Calculated properties

HSE06+D3(BJ) gives a free-standing 2D crystal of Hf₃S₂Se₆Ta in P2/m (layer count 1) (remark: doubtful: it includes the strain energy of another functional's geometry) a formation energy of -1.26 eV per atom.
r2SCAN+rVV10 gives the (100) face of PbSe₂ in I4/mcm (thickness t = 6.4 Å) a surface energy of 0.50 J/m².
HSE06 gives the (100) face of MoTa₅ in C2/m (thickness t = 9.8 Å) a density of states within about 0.2 eV of the Fermi level of 0.690 states/eV per atom.
HSE06 predicts that ordered InCuHfSe₀.₅S₂.₅ in Pm (remark: doubtful: it includes the strain energy of another functional's geometry) has an energy of mixing from InCuHfSe3 and InCuHfS3 in the P21/m structure of 8.381 meV/atom.
r²SCAN predicts that the (10-10) surface of HgPo in P3121 (5.3 Å film) has a calculated band gap of 0.66 eV.
LDA gives a (100)-oriented film of AgTiZr (≈9 Å thick, Ag → Hg substitution at the outermost Ag sites) a work function of 3.06 eV.
PBEsol+DMFT predicts that BaLaMnNbO₆ in P1 (remark: not the ground state) has a largest lasting moment of a d shell in the paramagnet of 4.803 μB and a largest instantaneous moment of a d shell of 4.824 μB.
HSE06 gives a neutral In-on-As antisite (InAs) (site 3 of 6) in As₆GaIn₆N in Cm (42 atoms/cell) (remark: doubtful: the moment doesn't fit the electron count, so bands are partly filled on this k-mesh) a calculated gap between filled and empty levels of 0.000 eV, a net spin moment of the cell of 1.5 μB and a largest spin moment on one atom of 0.194 μB.
PBEsol predicts that Ba₃FeNbO₉Ta in P3m1 has a formation energy of -2.81 eV per atom.
r²SCAN predicts that the (110) face of TiW₄ in I4/m (thickness t = 10.0 Å) has a work function of 4.06 eV.
MACE-MPA-0 (machine-learned potential) gives Ti on the Zr site (TiZr) in Ir₃Mg₂Zr in P2/m (on 1 of 8 sublattice sites) a substitution energy of 0.05 eV.
LDA predicts that Re on the W site (ReW) (site 3 of 3) in AlTa₆W₅ in C2/m (on 1 of 10 sublattice sites) (remark: doubtful: it includes the strain energy of another functional's geometry) has a substitution energy of -0.68 eV.
r²SCAN predicts that S on the As site (SAs) (site 2 of 3) in ordered InP₀.₂As₀.₆Sb₀.₂ in C2 (on 1 of 9 sublattice sites) has a lattice constant a of 6.181 Å, a lattice constant b of 30.77 Å, a lattice constant c of 4.365 Å, a mean distance from the doped site to its 4 nearest neighbours of 2.673 Å and a change in volume per atom of 0.572 %.
r2SCAN+D3(BJ) predicts that a free-standing 2D crystal of PtSe₈SnTi₂ in C2/m (2 layers thick) has an electron affinity of 5.48 eV.
r²SCAN predicts that the (101̄0) face of ReB2-type B₂Ru (thickness t = 5.0 Å) (remark: doubtful) has a density of states within about 0.2 eV of the Fermi level of 0.297 states/eV per atom.
HSE06 predicts that a sheet of SnBiSe in P3m1 (2 layers) (remark: doubtful) has a work function of 3.62 eV.
WC gives AsCs₂PS₆ in Imm2 a formation energy of -0.74 eV per atom.
PBEsol predicts that a neutral Ti vacancy in TiNbWN3 in P-6 (36-atom cell) (remark: doubtful: the average over energy may be far from the value at the Fermi level itself, and can even change the other way) has a density of states within about 0.4 eV of the Fermi level of 0.181 states/eV per atom.
rVV10 predicts that S₄Te₂VZr₂ in Cm has a density of states within about 0.2 eV of the Fermi level of 0.472 states/eV per atom, a spin polarisation near the Fermi level of 78.38 %, a shear modulus (Hill average) of 15.63 GPa, a Young's modulus (Hill average) of 39.12 GPa, a largest spin moment on one atom of 1.209 μB and a Poisson's ratio (Hill average) of 0.252.
r2SCAN+SOC predicts that a neutral Y-on-In antisite (YIn) (site 2 of 3) in GaIn₅Y₆ in C2/m (36 atoms/cell) has a density of states within about 0.4 eV of the Fermi level of 0.654 states/eV per atom.
HSE12s+SOC gives the (112̄0) face of InLaPdPt in R3m (thickness t = 6.9 Å) a calculated band gap of 0.00 eV.
DD-r2SCANH gives a neutral Si vacancy (VSi) in Ba₂Se₅Si in Cm (32 atoms/cell) (remark: doubtful: the cell, or its vacuum, may be too small for this result) a calculated widest gap near the Fermi level of 1.905 eV and a calculated gap between filled and empty levels of 1.905 eV.
r²SCAN gives D03 Mn₃Si a lattice constant a of 5.572 Å, a mean distance to the nearest neighbour of 2.413 Å and a mean distance from Si to its 8 nearest neighbours of 2.413 Å. Measurements on it find a = 5.72 Å (cubic AlFe3-type, powder, 300 K, X-ray diffraction).
LDA predicts that the (010) face of BCr₂ in Fddd (thickness t = 3.6 Å) has a density of states within about 0.2 eV of the Fermi level of 1.004 states/eV per atom.